According to DFT (PBE), the (11-20) surface of SnGe2 (#164) (4.3 Å thick hydrogen-passivated film) has an ionization energy of 4.98 eV. At the r2SCAN+rVV10 level, a sheet of BiSbSe3 (R3m) (2 layers) (remark: doubtful) shows an ionization energy of 5.48 eV. According to DFT (PBEsol), the (100) surface of silica (#33) (10.2 Å thick) has an ionization energy of 6.92 eV. In experiments on SiO2 (amorphous), the ionisation energy is 9.4 eV. According to DFT (PBEsol), the (100) surface of TaNO (C2/m) (18.6 Å film) has an ionization energy of 6.86 eV. According to PBE+D3(BJ), a two-dimensional structure of ordered SnSe0.75S1.25 (#8) (number of layers: 2) (remark: doubtful) has an ionization energy of 6.27 eV. At the HSE06 hybrid DFT level, the (010) surface of Ge5SSeTe3 (#8) (4.1 Å thick) shows an ionization energy of 5.23 eV. According to DFT (PBEsol), the (110) surface of alpha-copper indium diselenide (10.2 Å thick) has an ionization energy of 5.01 eV. Measurements on CuInSe2 (I-42d) find an ionisation energy of 5.65 eV (single crystal, (011) face, photoelectron spectroscopy). At the DFT-LDA level, a two-dimensional structure of HfZrS2Se2 (#10) (1L nanosheet) shows an ionization energy of 5.96 eV. At the PBE+D3(BJ) level, a two-dimensional structure of ZrSeTe (#160) (1L nanosheet) (remark: doubtful) shows an ionization energy of 5.45 eV. According to r2SCAN+rVV10, a two-dimensional structure of BiI3-type ferric chloride (number of layers: 2) (remark: not the ground state) has an ionization energy of 7.88 eV. At the DFT (PBE) level, the (001) surface of silver diphosphide (#14) (7.2 Å thick) shows an ionization energy of 5.00 eV. At the PBE+D3(BJ) level, a two-dimensional structure of TiSSe (#186) (number of layers: 2) (remark: doubtful) shows an ionization energy of 6.02 eV. According to PBEsol+D3, the (100) surface of Cd5Se2Te3 (I-4m2) (9.0 Å film) has an ionization energy of 5.41 eV. According to r2SCAN meta-GGA, the (11-20) surface of In3NP2 (#156) (3.9 Å thick) has an ionization energy of 5.65 eV. At the AM05 level, the (001) surface of TiO2 (Pnma) (9.0 Å film) shows an ionization energy of 6.18 eV. Experimentally, TiO2 (P42/mnm) has an ionisation energy of 7.36 eV (single crystal, (001) face, photoelectron spectroscopy). According to r2SCAN meta-GGA, the (001) surface of Al2Si2O7 (#15) (4.4 Å thick) has an ionization energy of 6.47 eV. According to DFT (PBE), the (100) surface of BeCdSn2P4 (#82) (8.5 Å thick) has an ionization energy of 4.82 eV. According to DFT-LDA, the (10-10) surface of 4H-silicon carbide (8.0 Å thick hydrogen-passivated film) has an ionization energy of 5.15 eV. According to DFT (PBEsol), the (11-20) surface of MgHg2S2Se (#156) (8.4 Å thick) has an ionization energy of 5.75 eV. According to r2SCAN+rVV10, a sheet of Sn3S2Se4 (Cm) (1 layer) (remark: doubtful) has an ionization energy of 6.28 eV. At the r2SCAN+D3(BJ) level, a two-dimensional structure of beta-indium monoselenide (#194) (number of layers: 2) shows an ionization energy of 5.94 eV. According to DFT-LDA, the (10-10) surface of AgLiCl2 (#166) (6.4 Å thick) has an ionization energy of 6.16 eV. According to DFT-LDA, a two-dimensional structure of tungsten trisulfide (#130) (number of layers: 2) has an ionization energy of 6.02 eV. According to DFT (PBE), the (001) surface of tetragonal lead tungstate (11.9 Å thick) has an ionization energy of 7.17 eV. According to PBE+D3, the (10-10) surface of wurtzite CdS (P63mc) (18.2 Å film) has an ionization energy of 5.96 eV. Experiment gives CdS (P63mc) an ionisation energy of 7.21 eV. At the HSE06 hybrid DFT level, the (11-20) surface of InGaS3 (#161) (12.9 Å thick) shows an ionization energy of 7.00 eV. According to r2SCAN+rVV10, a two-dimensional structure of bulk Janus 3R-MoSSe (number of layers: 2) (remark: doubtful) has an ionization energy of 5.96 eV. At the rev-vdW-DF2 level, a sheet of CdSnS2 (R3m) (1 layer) (remark: doubtful) shows an ionization energy of 6.44 eV. According to PBE+D3(BJ), a two-dimensional structure of α-tin monoxide (#129) (number of layers: 2) has an ionization energy of 4.54 eV. Experiment gives SnO (P4/nmm) an ionisation energy of 4.65 eV (film, p-type, measured in air, photoelectron spectroscopy in air). At the DFT (PBE) level, the (010) surface of MgSn2O3 (#11) (6.0 Å thick) shows an ionization energy of 4.61 eV. At the DFT (PBE) level, the (001) surface of La2SO6 (#15) (8.1 Å thick) shows an ionization energy of 4.98 eV. According to TPSS, a (010)-oriented film of BaSnS2 (thickness ≈ 12 Å) has an ionization energy of 3.71 eV.